a Pourbaix diagram (r²SCAN, with tabulated energies of ions and oxides) predicts that beta1-NiZn in P4/mmm (pH: 7) has a driving force to decompose in water at pH 7 and 0 V of 0.27 eV per atom, a share of its atoms other than O and H that dissolve or leave as gas at pH 7 and 0 V of 50 % and a volume of the solids with oxygen that it turns into at pH 7 and 0 V, over its own of 0.0.